Calculated properties

When CsK4Cl5 (I4/mmm) is calculated with r²SCAN+rVV10, the volume per atom is 33.1 Å³ per atom.
We ran r²SCAN on OsSc3C4 (Immm) and found that its volume per atom is 11.5 Å³ per atom. Experiment gives it a volume of 11.51 Å³/atom (293 K, diffraction).
When Ba2CuFeS4 (P-1) is calculated with r²SCAN, the volume per atom is 25.2 Å³ per atom.
We ran r²SCAN+U on Na2FeO6P (P21/m) and found that its volume per atom is 11.2 Å³ per atom.